Computed values

La₂MnIr₃ (space group R3̄m), Ru_Ir defect, 1 of 12 replaced
functional: r2SCAN meta-GGA
ΔE_sub: 1.03 eV

rock-salt InAs (space group Fm-3m)
functional: r2SCAN+SOC
average volume per atom: 22.9 Å³ per atom
measured: InAs (F-43m): volume 27.79 Å³/atom (diffraction)

Fe₇Co₂ (space group P3̄m1), (101̄0) face, 13.7 Å slab
functional: HSE03
net magnetization: 2.62 μB/atom

PdTl2BrCl5 (space group I4mm)
functional: DFT (PBEsol)
formation energy: -0.75 eV/atom

alpha-silver aluminium oxide, P_O defect, 1 of 26 replaced
functional: DFT (PBEsol)
calculated maximum gap around the Fermi energy: 0.720 eV
calculated energy gap between occupied and unoccupied states: 0.000 eV
measured: undoped AgAlO2 (3-layer polytype, R-3m): band gap 3.2 eV (powder, diffuse reflectance)

Ti5TaAl2C4 (space group P-3m1), neutral Ti vacancy (site 3 of 3), 48-atom cell
functional: DFT (PBEsol)
DOS within ~0.4 eV of EF: 0.377 states/eV per atom

Ta₄ZnC₂P (space group P6̄m2), Ga_Zn defect, 1 of 4 replaced
functional: r2SCAN meta-GGA
ΔE_sub: -0.62 eV

NbMo2Pt4Al4 (space group Cm), neutral Pt vacancy (next to 2 Al, 2 Mo, 2 Nb and 6 Pt), 33-atom cell, from the pure elements
functional: PET-OMat-S (machine-learned potential)
formation energy E_f: 2.01 eV

Cs2BaI4 (space group C2/m)
functional: DFT-LDA
calculated direct gap Eg,dir: 3.363 eV

HfSn₂S₆ (space group C2/m), two-dimensional structure, 1 layer thick
functional: DFT-LDA
CBM depth below vacuum: 5.89 eV

Ba₂CdPoO₆ (space group Fm3̄m), F_O defect, 1 of 24 replaced
functional: r2SCAN meta-GGA
cell parameter a: 8.578 Å
average distance from the dopant site to its 2 nearest neighbors: 2.240 Å
volume change per atom: 1.361 %

La₂Al₂Se (space group R3̄m)
functional: r2SCAN meta-GGA
calculated VBM–CBM gap: 0.00 eV

In₂Al₃P₂As₃ (space group Imm2), (100) face, 6.1 Å slab
functional: TASK
ionisation energy: 5.29 eV

B5P2AsSb2 (space group R3m), Sn substituting for Sb (site 2 of 2), 1 in 6
functional: mBEEF
remark: doubtful: it includes the strain energy of another functional's geometry
ΔE_sub: 0.83 eV

In₇GaP₄As₄ (space group R3m), neutral Pᵢ defect, relative to the pure elements, supercell of 48 atoms
functional: r2SCAN+D3(BJ)
formation energy E_f: 2.64 eV

Pt3In2 (space group P63/mmc), Tl substituting for In (site 2 of 3), 1 in 16
functional: r2SCAN+SOC
remark: doubtful
DOS within ~0.4 eV of EF: 0.242 states/eV per atom